Computed values

According to AM05, Ba3Mg3Pd3ZnCd2 (space group Cm) has a density of states within about 0.4 eV of the Fermi energy of 0.562 states/eV per atom.

At the r2SCAN level, KS8 (space group I-4m2) shows a density of states within about 0.4 eV of the Fermi energy of 0.392 states/eV per atom.

According to PBEsol, La3LuNa4O4 (space group I4mm) has a density of states within about 0.4 eV of the Fermi energy of 0.440 states/eV per atom, a polycrystalline shear modulus in the Voigt-Reuss-Hill approximation of 15.10 GPa, a Young's modulus E in the Hill approximation of 36.21 GPa, a C11 of 75.58 GPa, a C12 of 4.22 GPa and a C13 of 11.73 GPa.

According to HSE06, MgTeSe4 (space group P2/c) has a density of states within about 0.4 eV of the Fermi energy of 0.273 states/eV per atom.

At the HSE06 level, TaNi2Al (space group Immm) shows a density of states within about 0.4 eV of the Fermi energy of 0.390 states/eV per atom.

According to r2SCAN+D3(BJ)-ATM, spinel MgV2O4 (+3% biaxial strain in the (001) plane) (remark: not the ground state) has a density of states within about 0.4 eV of the Fermi energy of 0.371 states/eV per atom, a spin polarisation of the electronic states near the Fermi level of 99.48 %, a largest single-site spin moment (m_max) of 1.640 μ_B, an energy difference ΔE with respect to the unstrained lattice of 0.815 meV atom⁻¹ and an average in-plane stress (tensile positive) of 1.573 GPa. When MgV2O4 (Fd-3m) is measured, the ordered moment is 0.47 μB (for V, the component along c, at a low temperature, by neutron diffraction, on a single crystal).

At the HSE06 level, TiAl2 (space group P63/mmc) (on the lattice of ScAl2) (remark: doubtful: the average over energy may be far from the value at the Fermi level itself, and can even change the other way) shows a density of states within about 0.4 eV of the Fermi energy of 0.335 states/eV per atom.

According to HSE06, cubic perovskite PbMoO3 has a density of states within about 0.4 eV of the Fermi energy of 0.357 states/eV per atom and a highest Γ-point phonon frequency of the simulation cell of 618.4 1/cm.

At the PBEsol level, BaIr2As2 (space group I4/mmm) (remark: doubtful: it relaxed to a cell whose proportions differ from the given one's by over 8%) shows a density of states within about 0.4 eV of the Fermi energy of 0.483 states/eV per atom.

According to optB88-vdW, As (space group C2/m) has a density of states within about 0.4 eV of the Fermi energy of 0.128 states/eV per atom and a highest Γ-point phonon frequency of the simulation cell of 256.1 1/cm.

At the HSE06 level, La5YAu4Hg2 (space group I4mm) shows a density of states within about 0.4 eV of the Fermi energy of 0.694 states/eV per atom.

According to MGGAC, MgSc2Zn (space group Cmmm) has a density of states within about 0.4 eV of the Fermi energy of 0.752 states/eV per atom.

At the SG4 level, Ca2PdZn2 (space group C2/m) shows a density of states within about 0.4 eV of the Fermi energy of 0.530 states/eV per atom.

According to r2SCAN+SOC, NbVRh4Sn2 (space group Cmmm) (remark: not the ground state) has a density of states within about 0.4 eV of the Fermi energy of 0.481 states/eV per atom, a largest single-site spin moment (m_max) of 1.900 μ_B and a maximum absolute local orbital moment of 0.007 μ_B.

According to MS-PBEl, Nb6C2ON3 (space group Cm) (+1.2% biaxial strain in the (001) plane) has a density of states within about 0.4 eV of the Fermi energy of 0.152 states/eV per atom.

At the HSE06 level, Zr2AlN (space group C2/m) shows a density of states within about 0.4 eV of the Fermi energy of 0.298 states/eV per atom and a highest Γ-point phonon frequency of the simulation cell of 532.5 1/cm.

At the TM level, Ag10InSn (space group C2/m) (-1.5% biaxial strain in the (001) plane) shows a density of states within about 0.4 eV of the Fermi energy of 0.295 states/eV per atom.

According to r2SCAN, WInO4 (space group P2_1/c) (-3.6% uniaxial strain along [100]) has a density of states within about 0.4 eV of the Fermi energy of 0.399 states/eV per atom, an energy difference ΔE with respect to the unstrained lattice of 7.228 meV atom⁻¹ and a longitudinal stress in uniaxial tension (+) or compression (−) of -5.244 GPa.

At the HSE06+D3(BJ) level, HfRe3S6Te2 (space group P3m1) shows a density of states within about 0.4 eV of the Fermi energy of 0.514 states/eV per atom.

According to LDA, TiRh2 (space group P2/m) has a density of states within about 0.4 eV of the Fermi energy of 0.679 states/eV per atom.

At the MS-PBEl level, KTiF2BrCl (space group I4/mmm) shows a density of states within about 0.4 eV of the Fermi energy of 0.343 states/eV per atom, a spin polarisation of the electronic states near the Fermi level of 99.94 % and a largest single-site spin moment (m_max) of 0.971 μ_B.

According to r2SCAN+D3(BJ), SrRu2SiGe (space group I4mm) has a density of states within about 0.4 eV of the Fermi energy of 0.403 states/eV per atom and a SrRu2Ge2–SrRu2Si2 mixing energy (I4/mmm endmembers as reference) of -4.337 meV atom⁻¹.

According to r2SCAN, ordered Mg1.5Zn1.5Y2Mn (space group I4/mmm) has a density of states within about 0.4 eV of the Fermi energy of 0.628 states/eV per atom, a spin polarisation of the electronic states near the Fermi level of -23.05 %, a highest Γ-point phonon frequency of the simulation cell of 261.5 1/cm and a largest single-site spin moment (m_max) of 4.294 μ_B.

According to r2SCAN+SOC, ordered Ta0.5Nb0.5Pt4 (space group P4/m) has a density of states within about 0.4 eV of the Fermi energy of 0.884 states/eV per atom and a TaPt4–NbPt4 mixing energy (I4/m endmembers as reference) of -0.436 meV atom⁻¹.